DFT results

cubic Sr2CdTeO6 [Fm-3m, no. 225]
functional: mBEEF
calculated Eg: 2.02 eV
lab value: Sr2CdTeO6 (P21/c): band gap 3.8 eV (powder, diffuse reflectance)

orthorhombic MgPSe [Pmn2_1, no. 31]
functional: PBEsol
mean atomic volume: 20.5 Å³/atom

Ca6S5Se [C2/m]
functional: r2SCAN
heat of formation: -2.45 eV atom⁻¹

rhombohedral SnGe2Sb2Te6 [R3m, no. 160], at a pressure of 6 GPa
functional: rVV10
N(E) within ~0.4 eV of EF: 0.286 states/eV per atom

CaLaAsSe [R3m]
functional: DD-RSH-CAM+SOC
calculated Eg: 1.28 eV

tetragonal Cs3Ag2Cl2Br3 [I4/mmm, no. 139], ε_[110] = -1%, uniaxial
functional: CHGNet 0.3.0 (machine-learned potential)
mean atomic volume: 38.8 Å³/atom

cubic LuAl [Pm-3m, no. 221], ε_[001] = -1.6%, uniaxial
functional: PBEsol
minimum optical phonon frequency ω_min at the Γ point (imaginary modes negative): 244.1 cm^-1

monoclinic ordered Cu2CdSi0.5Ge0.5S4 [Pm, no. 6]
functional: r2SCAN
heat of formation: -0.60 eV atom⁻¹

rhombohedral La2PtAl3 [R-3m, no. 166]
functional: optB88-vdW
remark: without LO-TO splitting
highest optical phonon frequency at Γ: 275 cm^-1

Tl3In2P3S3 [Pmm2]
functional: PBEsol
heat of formation: -0.07 eV atom⁻¹

hexagonal Ti4AlC2As [P-6m2, no. 187]
functional: PBEsol
ρ(300 K): 35.6 μΩ·cm

orthorhombic ordered AlSb0.25P0.75 [Amm2, no. 38]
functional: PET-OMat-S+D3(BJ) (machine-learned potential)
heat of formation: -0.39 eV atom⁻¹

TaMoCuPt [Pmmm]
functional: MACE-MPA-0 (machine-learned potential)
compression modulus: 249 GPa

cubic ZrRuFeSi [F-43m, no. 216]
functional: r2SCAN
calculated Eg: 0.62 eV

akimotoite (MgSiO3) [R-3, no. 148], ε_[1-100] = +0.75%, uniaxial
functional: M06
calculated Eg: 9.11 eV
lab value: unstrained MgSiO3 (enstatite, Pbca): band gap 8.8 eV (300 K, normal-incidence specular reflectance)

tetragonal Hf4GaPbAs6 [I-42m, no. 121]
functional: rMS-RPBEl
heat of formation: -0.59 eV atom⁻¹

hexagonal YNbN2 [P6_3/mmc, no. 194], +4.5% biaxial strain parallel to (0001)
functional: HSE06
mean atomic volume: 12.8 Å³/atom

tetragonal LiYTe2 [I4_1/amd, no. 141]
functional: r2SCAN
density: 5.023 g/cm^3
nearest-neighbor distance averaged over all atoms: 3.060 Å
cell length a: 6.120 Å
lattice constant c: 12.40 Å
mean Te-site bond distance (CN = 6): 3.073 Å

tetragonal Rh3Pt3Au2Zn4 [I4/mmm, no. 139], uniaxial [001] strain of -2.4%, laterally clamped
functional: SevenNet-0 (machine-learned potential)
remark: without LO-TO splitting
highest optical phonon frequency at Γ: 215 cm^-1

rhombohedral Ba2SrV2O8 [R-3m, no. 166]
functional: r2SCAN+D3(BJ)
directionally averaged hole effective mass (harmonic mean): 2.571 m0

Nb2Al [I4/mcm]
functional: LDA
N(E) within ~0.2 eV of EF: 0.683 states/eV per atom

Cd2SnPbSb4 [I-4]
functional: MACE-MPA-0 (machine-learned potential)
heat of formation: 0.02 eV atom⁻¹

ScZr2Al [I-4m2]
functional: r2SCAN
cell length a: 4.308 Å
lattice constant c: 9.102 Å
density: 5.002 g/cm^3
nearest-neighbor distance averaged over all atoms: 3.046 Å

rhombohedral YCd2PO6 [R-3, no. 148]
functional: r2SCAN
heat of formation: -2.19 eV atom⁻¹